| Formula | Space group | System | experiment | Functional | Remark | Result |
|---|---|---|---|---|---|---|
| sylvite (potassium chloride) | - | under 3 GPa pressure | KCl (rock salt, Fm-3m) at ambient pressure: band gap = 8.7 eV (mostly low-temperature values) | GW (G₀W₀@LDA) | - | calculated band gap 8.48 eV |
| R8 germanium | - | biaxially strained by +2.4% in the (0001) plane, cell otherwise fixed | - | GFN1-xTB (tight binding) | doubtful: the average over energy may be far from the value at the Fermi level itself, and can even change the other way | density of states within about 0.2 eV of the Fermi level 0.090 states/eV per atom |
| SiC | Amm2 | +1% biaxial strain in the (001) plane | unstrained SiC (3-layer polytype, F-43m): highest zone-centre phonon = 795 cm⁻¹ (Raman) | non-SCC DFTB (tight binding) | without LO-TO splitting | top optical phonon 898 cm⁻¹ |
| ordered Si0.5Sn0.5 | P-6m2, no. 187 | - | - | DFT-r2SCAN | - | bulk modulus 63 GPa |
| WTaSTe3 | P3m1, no. 156 | under 6 GPa pressure | - | LDA+SOC | - | density of states within about 0.2 eV of the Fermi level 0.665 states/eV per atom |
| Mo2NbCN2 | Pm | - | - | MACE-MPA-0 (machine-learned potential) | - | bulk modulus 243 GPa |
| HfNbN2 | P4/mmm, no. 123 | - | - | DFT-PBE | - | density of states within about 0.2 eV of the Fermi level 0.444 states/eV per atom; mean Fermi velocity 8.303 10⁵ m/s |
| h-BN | P63/mmc | at 3 GPa | - | DFT-PBE | - | mean electron mass 0.44 electron masses |
| RePdAgIn | F-43m, no. 216 | same cell size and shape as MnPdAgIn | - | DFT-PBE | - | net moment 0.59 μB per atom |
| ordered Mg0.75Zn0.25O | Cmmm, no. 65 | - | - | r2SCAN+rVV10 | - | volume 9.3 Å³ per atom |
| Ti2SiO6 | C2, no. 5 | - | - | DFT-PBEsol | doubtful | mean electron mass 1.74 electron masses |
| TaZrTi2O8 | Cmm2 | - | - | DFT-PBEsol | - | volume 11.4 Å³ per atom |